Computed values

Crystal & Space group & Case & Functional & Result & measured \\
\hline
gamma-titanium aluminide & P4/mmm & - & DFT-PBEsol & lattice constant a 2.794 Å; lattice constant c 4.041 Å; density 3.939 g/cm³; mean distance to the nearest neighbour 2.794 Å; shortest distance from Al to its first shell of neighbours 2.794 Å; longest distance from Al to its first shell of neighbours 2.826 Å & TiAl (tetragonal P4/mmm): a = 2.826, c = 4.074 Å (phase in multiphase Dy-doped Ti-Al alloy, XRD Rietveld refinement); TiAl (γ, P4/mmm): density 3.83 g/cm³ \\
B2 nickel monoaluminide & Pm-3m & P = 7.5 GPa & DFT-PBEsol & lattice constant a 2.824 Å; density 6.315 g/cm³; mean distance to the nearest neighbour 2.446 Å; shortest distance from Al to its first shell of neighbours 2.446 Å; longest distance from Al to its first shell of neighbours 2.446 Å; change in volume -3.963 % & NiAl (Pm-3m) at ambient pressure: a = 2.875 Å (polycrystal, X-ray diffraction), density 5.88 g/cm³ \\
antifluorite beryllium carbide & - & - & DFT-PBEsol & lattice constant a 4.310 Å; density 2.492 g/cm³; mean distance to the nearest neighbour 1.866 Å & a = 4.343 Å (X-ray powder diffraction), density 2.43 g/cm³ (antifluorite) \\
B1 titanium carbide & - & P = 12 GPa & DFT-PBEsol & lattice constant a 4.234 Å; density 5.240 g/cm³; mean distance to the nearest neighbour 2.117 Å; shortest distance from C to its first shell of neighbours 2.117 Å; longest distance from C to its first shell of neighbours 2.117 Å; change in volume -4.051 % & TiC (Fm-3m) at ambient pressure: density 4.9 g/cm³ (whisker); TiC (face-centred cubic, Fm-3m) at ambient pressure: a = 4.328 Å \\
yttrium hexaboride & Pm-3m & - & DFT (r2SCAN) & lattice constant a 4.089 Å; density 3.734 g/cm³; mean distance to the nearest neighbour 1.824 Å & a = 4.113 Å (cubic, CsCl type), density 3.7 g/cm³ \\
fcc Ir & Fm-3m & - & DFT-PBEsol & lattice constant a 3.830 Å; density 22.72 g/cm³; mean distance to the nearest neighbour 2.708 Å; shortest distance from Ir to its first shell of neighbours 2.708 Å; longest distance from Ir to its first shell of neighbours 2.708 Å & a = 3.831 Å (fcc), density 22.4 g/cm³ (from specific gravity) \\
delafossite CuAlO2 & R-3m & - & DFT-PBEsol & lattice constant a 2.851 Å; lattice constant c 16.93 Å; density 5.124 g/cm³; mean distance to the nearest neighbour 1.869 Å; shortest distance from Cu to its first shell of neighbours 1.856 Å; longest distance from Cu to its first shell of neighbours 1.856 Å & a = 2.856, c = 16.94 Å (295 K, powder X-ray diffraction), density 5.06 g/cm³ (delafossite) \\
B₃N₂As & I-4m2 & -0.8% equibiaxial strain in (001) & DFT-PBEsol & lattice constant a 2.808 Å; lattice constant c 12.18 Å; density 4.683 g/cm³; mean distance to the nearest neighbour 1.690 Å; shortest distance from As to its first shell of neighbours 1.947 Å; longest distance from As to its first shell of neighbours 1.947 Å & - \\
gallium nitride & - & - & DFT-PBEsol & lattice constant a 3.181 Å; lattice constant c 5.184 Å; density 6.120 g/cm³; mean distance to the nearest neighbour 1.945 Å; mean distance from Ga to its 4 nearest neighbours 1.947 Å & a = 3.189, c = 5.185 Å (hexagonal), density 6.1 g/cm³ (hexagonal, 293 K) \\
GaAlN₂ & R-3m & - & DFT-PBEsol & lattice constant a 2.924 Å; lattice constant c 14.33 Å; density 5.856 g/cm³; mean distance to the nearest neighbour 2.054 Å; shortest distance from N to its first shell of neighbours 2.040 Å; longest distance from N to its first shell of neighbours 2.097 Å & - \\
YGaN₂ & P-4m2 & P = 7.5 GPa & DFT (r2SCAN) & lattice constant a 3.420 Å; lattice constant c 4.770 Å; density 5.553 g/cm³; mean distance to the nearest neighbour 2.038 Å; shortest distance from Ga to its first shell of neighbours 1.986 Å; longest distance from Ga to its first shell of neighbours 1.986 Å & - \\
CsCl-type cesium iodide & Pm-3m & - & DFT-PBEsol & lattice constant a 4.514 Å; density 4.691 g/cm³; mean distance to the nearest neighbour 3.909 Å; mean distance from I to its 8 nearest neighbours 3.909 Å & a = 4.57 Å (CsCl type, 298 K), density 4.51 g/cm³ (CsCl type) \\
B1 barium selenide & - & -2% [111] uniaxial strain & DFT-PBEsol & lattice constant a 6.551 Å; density 5.112 g/cm³; mean distance to the nearest neighbour 3.276 Å; shortest distance from Ba to its first shell of neighbours 3.276 Å; longest distance from Ba to its first shell of neighbours 3.276 Å; mean transverse strain 0.670 % & unstrained BaSe (cubic, Fm-3m): density 5.02 g/cm³ (298 K); unstrained BaSe (rock-salt, Fm-3m): a = 6.62 Å \\
NaCl-type tin selenide & - & - & DFT-PBEsol & lattice constant a 5.941 Å; density 6.263 g/cm³; mean distance to the nearest neighbour 2.970 Å; mean distance from Se to its 6 nearest neighbours 2.970 Å & a = 6.02 Å (halite, 298 K); SnSe (orthorhombic, Pnma): density 6.18 g/cm³ \\
diamond cubic Si & Fd-3m & at 1.5 GPa & DFT-PBEsol & lattice constant a 5.407 Å; density 2.360 g/cm³; mean distance to the nearest neighbour 2.341 Å; shortest distance from Si to its first shell of neighbours 2.341 Å; longest distance from Si to its first shell of neighbours 2.341 Å; change in volume -1.533 % & Si (Fd-3m) at ambient pressure: density 2.33 g/cm³ (bulk); Si (diamond, Fd-3m) at ambient pressure: a = 5.43 Å (300 K) \\
BaCu₂Se₂ & I4/mmm & -0.5% equibiaxial strain in (001) & DFT (r2SCAN) & lattice constant a 4.021 Å; lattice constant c 13.24 Å; density 6.554 g/cm³; mean distance to the nearest neighbour 2.676 Å; shortest distance from Se to its first shell of neighbours 2.501 Å; longest distance from Se to its first shell of neighbours 2.501 Å & unstrained BaCu2Se2 (I4/mmm): a = 4.04, c = 13.185 Å (diffraction) \\
hexagonal close-packed zinc & - & P = 20 GPa & DFT-PBEsol & lattice constant a 2.585 Å; lattice constant c 4.151 Å; density 9.042 g/cm³; mean distance to the nearest neighbour 2.556 Å; shortest distance from Zn to its first shell of neighbours 2.556 Å; longest distance from Zn to its first shell of neighbours 2.585 Å & Zn (P63/mmc) at ambient pressure: a = 2.66, c = 4.93 Å; Zn (distorted hcp, P63/mmc) at ambient pressure: density 7.14 g/cm³ (298 K) \\
Ta2NbN3 & P-6m2 & - & DFT-PBEsol & lattice constant a 2.929 Å; lattice constant c 8.605 Å; density 12.91 g/cm³; mean distance to the nearest neighbour 2.215 Å & - \\
W₂MoC₃ & P-6m2 & - & DFT-PBEsol & lattice constant a 2.896 Å; lattice constant c 8.460 Å; density 13.50 g/cm³; mean distance to the nearest neighbour 2.186 Å & - \\
hexagonal lanthanum chloride & - & -1.5% equibiaxial strain in (0001) & DFT-PBEsol & lattice constant a 7.316 Å; lattice constant c 4.367 Å; density 4.024 g/cm³; mean distance to the nearest neighbour 2.894 Å; shortest distance from Cl to its first shell of neighbours 2.894 Å; longest distance from Cl to its first shell of neighbours 2.925 Å & unstrained LaCl3 (P63/m): a = 7.483, c = 4.375 Å, density 3.84 g/cm³ (given as specific gravity) \\
half-Heusler MgAgAs & - & - & DFT-PBEsol & lattice constant a 6.198 Å; density 5.778 g/cm³; mean distance to the nearest neighbour 2.684 Å; mean distance from As to its 4 nearest neighbours 2.684 Å & a = 6.24 Å (C1 type (fluorite-like)) \\
B2 ScAg & - & - & DFT-PBEsol & lattice constant a 3.383 Å; density 6.556 g/cm³; mean distance to the nearest neighbour 2.930 Å & a = 3.412 Å (experimental lattice constant quoted from earlier work) \\
Ge₂STe & R3m & - & rev-vdW-DF2 & lattice constant a 4.012 Å; lattice constant c 20.52 Å; density 5.313 g/cm³; mean distance to the nearest neighbour 2.707 Å; shortest distance from S to its first shell of neighbours 2.603 Å; longest distance from S to its first shell of neighbours 2.603 Å & - \\
platinum & - & - & DFT-PBEsol & lattice constant a 3.917 Å; density 21.57 g/cm³; mean distance to the nearest neighbour 2.769 Å; shortest distance from Pt to its first shell of neighbours 2.769 Å; longest distance from Pt to its first shell of neighbours 2.769 Å & a = 3.923 Å (cubic, 300 K), density 21.4 g/cm³ (fcc, 293 K) \\